Calculated properties

[optPBE-vdW] In3GaAl2N6 (P3m1), -1.2% (0001) biaxial strain: cell volume per atom = 13.3 Å3/atom
[vdW-DF-cx] Pt4Si3Ge (Pm): electronic density of states near the Fermi level (within about 0.2 eV) = 0.240 states/eV per atom
[DFT-LDA] Fe5CoAl3Si3 (Imm2) (remark: doubtful: it includes the strain energy of another functional's geometry): excess enthalpy over a mechanical mixture of Fm-3m Co2AlSi and Fm-3m Fe2AlSi = -22.53 meV per atom
[HISS] 3R-GaSe, sheared by +1.5% between the [11-20] and [1-100] axes: calculated Eg = 2.22 eV [experimental value: unstrained GaSe (R3m): band gap = 2.0 eV]